Computed values

crystal  space group  case  experiment  theory  remark  result
Ba3Sc4O9  R-3  (10-17) surface  -  r2SCAN+rVV10  -  surface energy γ 1.32 J m⁻²
Na7EuBe8GeO4(AsO4)7  C2  -  -  DFT-r2SCAN  the magnetic order is undecided  total magnetic moment per atom 0.12 μ_B/atom
molybdenum dinitride  P63/mmc  -  MoN2 (3-layer polytype, R3m): bulk modulus = 77 GPa (powder, 300 K, synchrotron XRD in diamond-anvil cell)  DFT-r2SCAN  -  bulk modulus B 349 GPa
Hf3Ni3Sb4  I-43d  -  -  r2SCAN+rVV10  -  total magnetic moment per atom 0.00 μ_B/atom